DFT results

With HSE12, we obtain for Ti2MnFeIr2Al2 (P-4m2) (remark: doubtful: the cell isn't fully relaxed) a theoretical band gap of 0.00 eV.
Calculations on C6H12N2S4 (P-1, #2) with PBEsol+D3 yield a mean electron effective mass of 0.65 m_e.
Measurements on Bi2Sn2O7 (phase not stated) find an optical gap of 2.75 eV (Tauc plot, hydrothermal powder, UV-vis diffuse reflectance). With revTPSS, we obtain for pyrochlore bismuth pyrostannate a theoretical band gap of 2.68 eV.
With GLLB-SC, we obtain for In3Ga2AlP6 (Pm, #6) (external pressure of 1.5 GPa) a mean electron effective mass of 0.16 m_e.
Calculations on Mn2FePd9 (P-3m1) (on the lattice of Mn2FeNi9) with HISS yield a net magnetic moment of 1.21 μB/atom.
Calculations on C6Br6 (P21/c, #14) (ε_biax = +1.5% in the (100) plane) with CHGNet 0.3.0+D3(BJ) (machine-learned potential) (remark: doubtful: it relaxed to a cell whose proportions differ from the given one's by over 8%) yield an energy relative to the unstrained cell of 0.202 meV/atom and a mean in-plane stress, positive in tension of 0.136 GPa.
With r2SCAN meta-GGA, we obtain for Sc3Pt2Ga (Immm, #71) (ε_biax = -0.5% in the (010) plane) a longest distance from Ga to its first shell of neighbours of 3.535 Å and a strain normal to the (010) plane of 0.590 %.
Calculations on TiHfCN (R3m, #160) (at the lattice parameters of VHfCN) with DFT (PBEsol) yield a density of states within about 0.2 eV of the Fermi level of 0.277 states/eV per atom and a mean Fermi velocity of 7.031 10⁵ m/s.
Measurements on MoAl5 (R-3c) find a volume of 15.47 Å³/atom (diffraction). Calculations on MoAl5 (R32) with DFT (PBEsol) yield a volume of 15.2 Å³/atom.
Calculations on TiCoGe (P-62m, #189) with r2SCAN meta-GGA yield a net magnetic moment of 0.18 μB/atom.
Calculations on YZnAl (P63/mmc, #194) with r2SCAN meta-GGA yield a volume of 20.7 Å³/atom.
With r2SCAN+rVV10, we obtain for CH3N3O2S (P-1, #2) ([001] axis strained uniaxially by +2%) a hole mass (harmonic mean over directions) of 5.047 m_e, an energy relative to the unstrained cell of 0.098 meV/atom and a uniaxial stress, positive in tension of 0.107 GPa.
With PET-MAD-S 1.6 (machine-learned potential), we obtain for Sc3GeN2 (P63/mmc, #194) (external pressure of 6 GPa) a volume of 13.3 Å³/atom.
Calculations on Sr2FeAsO6 (I4/m, #87) (alternating spin-up and spin-down (001) planes) with HSE06 hybrid DFT yield an onset of strong absorption (10 per μm) of 4.245 eV, a reflectance at 589 nm of 15.49 %, a refractive index at 589 nm of 2.298, an extinction coefficient at 589 nm of 0.000, a refractive index at 193 nm of 1.655 and an extinction coefficient at 193 nm of 1.161.
With MS1, we obtain for TaSe2 (R-3m) (+2.4% uniaxial strain along [1-100], other dimensions held) a density of states within about 0.2 eV of the Fermi level of 0.566 states/eV per atom and a mean Fermi velocity of 4.823 10⁵ m/s.
With rSCAN, we obtain for W2CoAl3 (R-3m, #166) a density of states within about 0.2 eV of the Fermi level of 0.283 states/eV per atom.
With r2SCAN+D3(BJ)-ATM, we obtain for SrPtCuGa2 (P4/nmm, #129) (ε_biax = +0.5% in the (001) plane) a theoretical band gap of 0.00 eV.
Calculations on Bi2Si2O7 (C2/m, #12) (ε_biax = -0.5% in the (001) plane) with evGW0@r2SCAN yield a theoretical smallest direct gap of 4.132 eV.
With DFT (PBEsol), we obtain for MgPb4SSe4 (I4/m, #87) a volume of 26.3 Å³/atom.
With r2SCAN meta-GGA, we obtain for CsNaO8BrCl (R3m, #160) an onset of strong absorption (10 per μm) of 5.419 eV, a reflectance at 589 nm of 6.542 %, a refractive index at 589 nm of 1.687, an extinction coefficient at 589 nm of 0.000, a refractive index at 193 nm of 1.723 and an extinction coefficient at 193 nm of 0.528.
Calculations on Ag2Co2TiSe6 (P-31m, #162) with rMS-RPBEl yield a theoretical smallest direct gap of 0.414 eV.
Calculations on ZnAg7 (Fm-3m, #225) with GFN1-xTB (tight binding) yield a longitudinal speed of sound in a polycrystal of 3.487 km/s, a transverse speed of sound in a polycrystal of 1.224 km/s and an elastic Debye temperature of 155.8 K.
Calculations on NiAuSn6 (R-3, #148) with SevenNet-0 (machine-learned potential) yield a shear modulus (Hill average) of 6.24 GPa, a Young's modulus (Hill average) of 18.07 GPa, an elastic constant C11 of 73.65 GPa, an elastic constant C12 of 57.42 GPa, an elastic constant C13 of 50.34 GPa and an elastic constant C33 of 61.53 GPa.
With DFT (PBEsol), we obtain for SrPd2In (R-3m, #166) a density of states within about 0.2 eV of the Fermi level of 0.492 states/eV per atom and an energy relative to the P63/mmc structure of 4.33 meV/atom.
With WC, we obtain for Lu2SnTe (I-42d, #122) (at the lattice parameters of In2SnTe) a theoretical band gap of 0.20 eV.
In experiments on unstrained AuIn2 (Fm-3m), the band gap is 0 eV (a metal, no gap). With HISS+SOC, we obtain for AuIn2 (Fm-3m) (+3% biaxial strain in the (110) plane, other dimensions held) a theoretical band gap of 0.00 eV.
Calculations on wolframite InTaO4 (P2/c) with HSE06 hybrid DFT yield a theoretical band gap of 5.26 eV.
With r2SCAN meta-GGA, we obtain for PrTiGe (P4/nmm, #129) (ε_biax = +1.6% in the (100) plane) a largest spin moment on one atom of 2.149 μB.
Calculations on InGaSe2Te (Cm, #8) with DFT-LDA yield a density of states within about 0.2 eV of the Fermi level of 0.148 states/eV per atom.
With rVV10, we obtain for C8H7BrO2 (P-1) (at 4 GPa) a theoretical smallest direct gap of 1.972 eV.
With r2SCAN meta-GGA, we obtain for Ti2Zr2O (P4/mmm, #123) (ε_biax = -0.8% in the (110) plane) a volume of 16.5 Å³/atom.
With AK13, we obtain for KBaP (F-43m, #216) (ε_biax = -2.4% in the (110) plane) (remark: doubtful) a hole mass (harmonic mean over directions) of 1.829 m_e.